Computed values

[r2SCAN+D4] ordered In0.75Ga0.25P0.25Sb0.75 (No. 160), at 2 gigapascals: theoretical Eg = 0.0 eV
[HSE] IrCo2Al3 (No. 65): mean atomic volume = 12 A^3/atom
[PET-OMAD-S (machine-learned potential)] ordered In0.4Al0.6As0.8Sb0.2 (No. 160): Hill-averaged shear modulus GH = 27.88 GPa, VRH-averaged elastic modulus E = 71.98 GPa, elastic constant C11 = 99.54 GPa, elastic constant C12 = 38.72 GPa, elastic constant C13 = 32.28 GPa, elastic constant C33 = 110.3 GPa
[GGA-PBEsol] Sc2TiZn6 (No. 191): mean atomic volume = 16 A^3/atom
[PET-OMat-S (machine-learned potential)] zinc blende mercury(II) selenide: mean atomic volume = 31 A^3/atom; vs measured: volume 27.98 Å³/atom (diffraction)
[r²SCAN] Cu3C (No. 167): mean atomic volume = 11 A^3/atom
[LDA] scandium sesquitelluride (No. 15), at 2 gigapascals: near-Fermi-level density of states (DOS, window half-width ≈ 0.2 eV) = 0.081 states/eV per atom
[r²SCAN] wurtzite magnesium telluride, -1.5% equibiaxial strain in (0001): lattice parameter a = 4.504 Å, lattice constant c = 7.542 Å, volumetric mass density = 3.807 g/cm^3, mean distance to the closest neighbouring atom = 2.777 Å, shortest center-to-vertex distance in the Te coordination polyhedron = 2.777 Å, longest center-to-vertex distance in the Te coordination polyhedron = 2.797 Å; vs measured: unstrained MgTe (P63mc): a = 4.54, c = 7.395 Å; unstrained MgTe (wurtzite, P63mc): density 3.85 g/cm³
[GGA-PBEsol] bismuth oxyselenide (No. 139): theoretical Eg = 0.4 eV
[GGA-PBEsol] Ti4ZrN4 (No. 87), under biaxial strain of -4.5% in the (001) plane, other dimensions fixed (remark: without LO-TO splitting): top zone-centre optical mode = 707 cm⁻¹
[SOGGA] Ca3AlO (No. 221), uniaxial strain ε = +0.5% along [110] (remark: doubtful: the k-mesh, or the interpolation on it, may be too coarse): energy relative to the unstrained structure = 0.122 meV/atom, longitudinal stress in uniaxial tension (+) or compression (−) = 0.464 GPa
[r²SCAN] GaIn2BP4 (No. 6): largest normal-mode wavenumber at the simulation cell's Brillouin-zone center = 653.9 cm⁻¹
[r2SCAN+rVV10] L10 iron platinum (No. 123): magnetic moment per atom = 1.8 μB/atom; vs measured: net moment 1.7 μB/atom
[GGA-PBEsol] oP10-chromium tetraboride: near-Fermi-level density of states (DOS, window half-width ≈ 0.4 eV) = 0.116 states/eV per atom
[r²SCAN] BaNi3Ag2 (No. 191), lattice parameters set to BaPt3Ag2 values: near-Fermi-level density of states (DOS, window half-width ≈ 0.2 eV) = 0.497 states/eV per atom, spin polarisation in the vicinity of the Fermi level = -45.32 %, highest spin moment of any atom = 0.722 μB
[r²SCAN] ordered SrSe0.25S0.75 (No. 65): formation enthalpy = -2.5 eV atom⁻¹
[GGA-PBEsol] ordered Mg0.5Hg0.5S (No. 166), +1% equibiaxial strain in (0001): static dielectric constant ε0 = 9
[r²SCAN] ZnAlSbS (No. 160): lattice thermal conductivity at 300 K, averaged over x, y and z = 4.798 W m⁻¹ K⁻¹, in-plane (⊥ c) lattice thermal conductivity at 300 K = 4.376 W m⁻¹ K⁻¹, κL,c(300 K) = 5.643 W m⁻¹ K⁻¹, κl,avg (300 K, no isotope scattering) = 4.848 W m⁻¹ K⁻¹
[AM05] ordered GaAs0.25P0.5Sb0.25 (No. 82): theoretical Eg = 0.7 eV
[AM05] ordered Ba0.5Sr0.5PtGaSn2 (No. 38): near-Fermi-level density of states (DOS, window half-width ≈ 0.4 eV) = 0.348 states/eV per atom, enthalpy of mixing ΔH_mix from the I4mm end members BaPtGaSn2 and SrPtGaSn2 = 0.764 meV/atom
[SOGGA11] chromium diphosphide (No. 194): elastic constant C33 = 438.2 GPa, elastic constant C44 = 80.99 GPa, Voigt-Reuss-Hill Poisson ratio ν_VRH = 0.290, longitudinal sound velocity vl (polycrystalline) = 7.294 km/s, vt (polycrystal) = 3.969 km/s, Debye temperature from elastic constants = 537.5 K
[SG4] TiMoN (P4/nmm): elastic constant C33 = 480.6 GPa, elastic constant C44 = 104.4 GPa, Voigt-Reuss-Hill Poisson ratio ν_VRH = 0.292, longitudinal sound velocity vl (polycrystalline) = 7.600 km/s, vt (polycrystal) = 4.120 km/s, Debye temperature from elastic constants = 604.8 K
[r²SCAN] Cd4Hg2S4TeSe (No. 1): longest center-to-vertex distance in the Cd coordination polyhedron = 2.813 Å
[rSCAN] Li3BiSe3S (No. 8) (remark: doubtful: it includes the strain energy of another functional's geometry): formation enthalpy = -0.8 eV atom⁻¹